Within DFT-PBEsol, a substitutional Bi impurity at the Si site in HgSe4SiZn [I-4] (substitution level 1/5) is found to have a total spin moment ms of the cell of 0.989 Bohr magnetons and a maximum local spin moment of 0.089 Bohr magnetons.

The (100) surface of FeAlF5 [Immm] (5.4 Å film) was studied in DFT-PBEsol, where its work function φ equals 4.48 eV.

Within DFT-PBE, the (0001) GaMoSi surface [P3212] (6.6-Å-thick slab) is found to have a surface energy of 1.96 J/m2.

Within MEAM (force field), the (0001) CoFe4 surface [R-3m] (12.3-Å-thick slab) is found to have a surface energy of 2.74 J/m2.

Hf3N6OZr4 [P1] (pair in the far arrangement) was studied in DFT-PBEsol (remark: doubtful: it includes the strain energy of another functional's geometry), where its pair interaction energy E_int (negative values indicate attraction) equals 0.274 eV.

the (010) ordered Hf0.5Ti0.5Si surface [Pmc21] (5.1-Å-thick slab) was studied in optB88-vdW (remark: doubtful: it includes the strain energy of another functional's geometry), where its surface energy equals 2.44 J/m2.

TaNbO5 [Pmn21] was studied in DFT-PBEsol, where its average volume per atom equals 13.8 Å³/atom.

Within SCAN, Al3CoIr2 [P-3m1] (remark: doubtful: it includes the strain energy of another functional's geometry) is found to have a heat of formation of -1.04 eV/atom.

Within PBE+D3, an ultrathin sheet of AlN is found to have an average in-plane Young's modulus of the sheet of 116.6 N/m.

LaO8Si2Ta [I-4m2] was studied in DFT-PBEsol, where its softest optical mode frequency at q = 0 (negative if unstable) equals 101.2 cm⁻¹.

the (100) ordered In0.5Ga0.5N surface [Pmn21] (8.5-Å-thick slab) was studied in HSE06@PBE, where its calculated band-gap energy equals 1.69 eV. In experiments on In0.5Ga0.5N (alloy, wurtzite, P63mc), the band gap is 1.75 eV (film, 295 K, optical absorption).

Within DFT-PBE, the (001) surface of Hf2ZrMoPb2 [Immm] (7.6 Å film) is found to have a near-Fermi-level density of states (DOS, window half-width ≈ 0.2 eV) of 0.612 states/eV per atom.

Within PBEsol+D3, Br6GeZn [R3] is found to have a bulk modulus K of 22 GPa.

Within DFT-PBEsol, a neutral Ge vacancy in GeMoSi [I4mm] (27 atoms/cell) is found to have a mean outward relaxation of the nearest neighbours around the defect of -0.022 Å and a maximum atomic displacement in the host lattice of 0.185 Å.

Within PBE+D3(BJ), GaSbSe2Te [Cm] is found to have a unit-cell parameter a of 18.76 Å, a lattice constant b of 3.948 Å, a lattice parameter c of 6.914 Å, a density ρ of 6.233 g/cc, an average nearest-neighbor distance of 2.725 Å and a β angle of the conventional unit cell of 96.89 °.

Within HSEsol, a (11-20) slab of GaLiTe2 (with a thickness of about 11 Å, orientation given in the ordered crystal's own axes) is found to have an E_vac − E_CBM of 4.40 eV.